DFT results

PET-OMat-S (machine-learned potential) run on CoNi3 [#123] finished: C11 = 155.5 GPa, C12 = 250.0 GPa, C13 = 159.8 GPa, C33 = 299.4 GPa, C44 = 132.6 GPa
HSE06@PBE run on Ge3HfO8 [#71], uniaxially strained by -1.5% along [010] finished: calculated lowest direct bandgap = 3.482 eV
MACE-MPA-0 (machine-learned potential) run on HgMg3S3Se [#156] finished: C44 = 15.03 GPa, ν_VRH = 0.352, polycrystalline longitudinal sound velocity = 4.467 km/s, transverse elastic wave velocity in the polycrystal = 2.133 km/s, Θ_D (elastic) = 243.5 K
rev-vdW-DF2 run on B2NAs [P-3m1] finished: crystallographic density D_x = 4.726 g/cm³, mean nearest-neighbour distance = 1.991 Å, lattice constant a = 2.599 Å, lattice parameter c = 6.638 Å, As-site bond length averaged over the 6 nearest neighbours = 2.599 Å
LDA run on zinc tin nitride [#166], cell parameters taken from ZnGeN2 (remark: doubtful) finished: hole eff. mass (directional harmonic avg.) = 0.437 m_0
PBE run on GeO8Si2Zr [#82] finished: calculated lowest direct bandgap = 2.459 eV
r2SCAN+rVV10 run on Co2RuTa [#123] finished: average DOS within approximately ±0.2 eV of the Fermi level = 0.880 states/eV per atom, average Fermi velocity = 3.501 10⁵ m/s
MS2 run on Ga3InP6Sb2 [#115] finished: average DOS within approximately ±0.4 eV of the Fermi level = 0.379 states/eV per atom
r2SCANh run on Cl4CoLi2 [#65], uniaxially strained by +1% along [010] finished: maximum atom-resolved spin moment = 2.644 μB [experiment: Cl4CoLi2 (Cmmm): ordered moment 2.19 μB (for Co, in a crystal that orders only below 7 K, at 3.5 K, by neutron diffraction, on a powder)]
PBE+D3(BJ) run on MoS2Se2W [#187], at 6 GPa finished: calculated lowest direct bandgap = 0.932 eV [experiment: MoS2Se2W (alloy, P63/mmc): optical gap 1.74 eV (nanostructure, UV-Vis absorbance)]
PET-OMat-S (machine-learned potential) run on BGa2Pt3Ti3 [#38] (remark: without LO-TO splitting) finished: highest optical phonon frequency at Γ = 459 cm^-1
PBEsol run on C4Sn3Zr [#215], uniaxially strained by +1% along [001] finished: crystallographic density D_x = 6.384 g/cm³, mean nearest-neighbour distance = 2.184 Å, shortest C–neighbor distance in the first coordination shell = 2.180 Å, distance from carbon to the furthest atom in its first coordination sphere = 2.191 Å, strain averaged over the two transverse directions = -0.357 %
r²SCAN run on ScSi2NbO8 [I-4m2], -3.6% biaxial strain in the (110) plane, other dimensions held finished: mean nearest-neighbour distance = 1.663 Å, shortest Sc–neighbor distance in the first coordination shell = 2.045 Å, distance from scandium to the furthest atom in its first coordination sphere = 2.228 Å
HSE06 run on CuH12N2O6Sn [#2], -1.5% (100) biaxial strain finished: calculated band gap = 4.00 eV
PBEsol run on lithium gallium sulfide [#38] finished: formation enthalpy = -0.95 eV/atom
PBE run on barium aluminum tantalate [#123] (remark: doubtful) finished: hole eff. mass (directional harmonic avg.) = 1.426 m_0